According to GGA-PBE, double perovskite Ba<sub>2</sub>CuWO<sub>6</sub> has a density of 7.378 g/cm³, a mean distance to the nearest neighbour of 2.121 Å, a lattice constant a of 5.584 Å, a lattice constant c of 8.923 Å and a mean distance from Ba to its 8 nearest neighbours of 2.866 Å. As measured, it has a = 5.564, c = 8.636 Å (diffraction). At the r²SCAN level, CdAg<sub>3</sub> (Pm-3m) (remark: doubtful) shows a density of states within about 0.4 eV of the Fermi level of 0.246 states/eV per atom and an energy of mixing from Cd and Ag in the Fm-3m structure of -50.93 meV/atom. At the MACE-MPA-0+D3(BJ) (machine-learned potential) level, In8Ga2PNAs8 (C2) shows a volume of 26 Å³ per atom. At the r²SCAN level, Ge substituting for Sb (next to 4 Al) in GaAl3PSb2As (Pm) (1 in 8) shows a lattice constant a of 6.810 Å, a lattice constant b of 4.075 Å, a lattice constant c of 7.161 Å, a mean distance from the doped site to its 4 nearest neighbours of 2.470 Å and a change in volume per atom of -1.447 %. At the HSE06@PBE level, a 2D form of Bi<sub>2</sub>Sb<sub>2</sub>S<sub>3</sub>Te<sub>3</sub> (Cm) (number of layers: 1) shows a theoretical band gap of 1.2 eV. According to HSE06@PBE, the ilmenite-type lithium niobate (0001) surface (R-3) (film thickness 18.9 Å) has an electron affinity of 2.0 eV. When LiNbO3 (R3c) is measured, the electron affinity is 1.5 eV. At the LDA level, C-site H (HC) in Nb<sub>4</sub>CN<sub>3</sub> (Cmm2) (1-in-4 replacement) shows a lattice constant a of 5.702 Å, a lattice constant b of 5.853 Å, a lattice constant c of 5.075 Å, a mean distance from the doped site to its 6 nearest neighbours of 2.233 Å and a change in volume per atom of -0.167 %. According to Tersoff (force field), a sheet of BC8 (far pair) has an interaction energy of the pair (negative for attraction) of -0.056 eV. According to GGA-PBEsol, CsRbK<sub>2</sub>Nb<sub>4</sub>O<sub>12</sub> (I4/mmm) has a bulk modulus of 187 GPa. According to GGA-PBEsol, the (11-20) surface of alpha-Ti (P63/mmc) (5.9 Å film) (remark: doubtful: it includes the strain energy of another functional's geometry) has a surface energy of 2.2 J/m². Experimentally, Ti (P63/mmc) has a mean surface energy of 1.7 J/m². According to GGA-PBEsol, a neutral Al vacancy (next to 1 As and 3 Sb) in Al3AsSb2 (Cm) (30-atom cell) (remark: doubtful) has a theoretical widest gap near the Fermi level of 0.613 eV. According to r²SCAN, the SrCaTi<sub>2</sub>O<sub>6</sub> (100) surface (I-42m) (film thickness 10.9 Å) has an electron affinity of 3.5 eV. At the GGA-PBE level, the (001) surface of TaW2 (Fmmm) (13.5 Å film) shows a work function of 4.5 eV. According to GGA-PBE, a (10-10) thin film of MgCd<sub>2</sub>Zn<sub>3</sub>O<sub>6</sub> (approximately 10 Å in thickness, {11-20}-oriented in the parent hexagonal frame, mercury in place of the outermost cadmium) has an electron affinity of 4.8 eV. At the GGA-PBE level, the TiWNi<sub>2</sub> (110) surface (P4/mmm) (film thickness 3.7 Å) shows a density of states within about 0.2 eV of the Fermi level of 1.120 states/eV per atom and a largest spin moment on one atom of 0.001 μB. At the GGA-PBE level, the Fe<sub>2</sub>PtNi (010) surface (C2/m) (film thickness 5.4 Å) shows a surface energy of 2.0 J/m². According to GGA-PBE, Li<sub>4</sub>Ag<sub>4</sub>SO<sub>3</sub> (Imm2) has a mean distance from S to its 6 nearest neighbours of 2.397 Å. At the GGA-PBE level, SrPbHfZrO6 (R3m) shows a theoretical band gap of 3.6 eV. According to GGA-PBE, the (11-20) surface of LaLuO3 (P3m1) (3.8 Å film) has an electron affinity of 1.6 eV. According to PET-OMat-S (machine-learned potential), a neutral S vacancy in a sheet of NbS2 (36-atom cell, S-rich) has a defect formation energy of 2.1 eV. At the LDA level, the (11-20) surface of BeZnO2 (P3m1) (4.5 Å film) shows an ionization potential of 6.5 eV. At the PBE+D4 level, the InGaS<sub>3</sub> (10-10) surface (R32) (film thickness 5.6 Å) shows an ionization potential of 6.4 eV. According to GGA-PBEsol, the PtNi<sub>2</sub> (110) surface (I4/mmm) (film thickness 7.5 Å) has a mean distance to the nearest neighbour of 2.427 Å, a distance between the film's outermost nuclei of 5.629 Å and a shortest distance between two atoms of 2.360 Å. At the GGA-PBE level, In substituting for Cd in KCdSb (P4/nmm) (1 in 8) (remark: doubtful: it includes the strain energy of another functional's geometry) shows a substitution energy of 0.2 eV. At the GGA-PBE level, the Hf<sub>2</sub>WTiC<sub>4</sub> (010) surface (C2/m) (film thickness 7.9 Å) shows a surface energy of 3.1 J/m². At the WC level, the B1 titanium carbide (110) surface (film thickness 12.3 Å) shows a density of states within about 0.2 eV of the Fermi level of 0.365 states/eV per atom. According to rigid-ion Morse (force field), rutile tin dioxide (P4<sub>2</sub>/mnm) has a volume of 12 Å³ per atom. In the lab, it shows a volume of 11.92 Å³/atom (diffraction). At the GGA-PBE level, the (11-20) surface of Cu2TeSe (P-6m2) (10.1 Å film) shows a mean distance to the nearest neighbour of 2.469 Å, a distance between the film's outermost nuclei of 9.643 Å and a shortest distance between two atoms of 2.331 Å. According to PW91, Sn-site Al (AlSn) in a sheet of ordered Sn<sub>0.5</sub>Ge<sub>0.5</sub>S (Al doping level: 25%) (remark: doubtful) has an ionization potential of 4.6 eV. At the GGA-PBE level, O-site F (FO) in Hf<sub>3</sub>O (R-3c) (1-in-8 replacement) shows a lattice constant a of 5.616 Å, a lattice constant c of 15.41 Å, a mean distance from the doped site to its 6 nearest neighbours of 2.347 Å and a change in volume per atom of 0.695 %. According to r²SCAN, ordered Sn<sub>0.75</sub>Ge<sub>0.25</sub> (P3m1) has a volume of 32 Å³ per atom. At the GGA-PBEsol level, the ZrSiC<sub>2</sub> (11-20) surface (P3m1) (film thickness 6.6 Å) shows an electron affinity of 3.7 eV.